Computed values

* germanium(IV) oxide in C2/c, monoclinic: r²SCAN shear modulus of elasticity 13.3 GPa, Young's modulus 33.8 GPa, Poisson's coefficient ν 0.27, density ρ 3.03 g/cc, B 16.1 GPa, universal anisotropy index A^U 19; vs experiment: GeO2 (P42/mnm): bulk modulus 259 GPa (single crystal, ultrasonics); GeO2 (amorphous): Young's modulus 43.1 GPa, Poisson's ratio 0.192; GeO2 (phase not stated): density 4.228 g/cm³ (298 K); GeO2 (rutile, P42/mnm): shear modulus 150.9 GPa (293 K, Hill average of single-crystal elastic constants, ultrasonic pulse)
* C8H12O2 in P-1, triclinic: r2SCAN+rVV10 shear modulus of elasticity 6.1 GPa, Young's modulus 15.5 GPa, Poisson's coefficient ν 0.28, density ρ 1.34 g/cc, B 11.5 GPa, universal anisotropy index A^U 3.3
* Y3Rh2IrIn3 in P-62m, hexagonal: r²SCAN shear modulus of elasticity 33.5 GPa, Young's modulus 91.1 GPa, Poisson's coefficient ν 0.36, density ρ 8.77 g/cc, B 109 GPa, universal anisotropy index A^U 0.36
* RhSb3 in Im-3: r²SCAN shear modulus of elasticity 59.8 GPa, Young's modulus 149 GPa, Poisson's coefficient ν 0.25, density ρ 7.71 g/cc, B 97.5 GPa, universal anisotropy index A^U 0.12; vs experiment: density 7.96 g/cm³ (X-ray density), bulk modulus 95 GPa (skutterudite, powder, 298 K, Birch fit below 10 GPa, B0' fixed at 6, high-pressure XRD)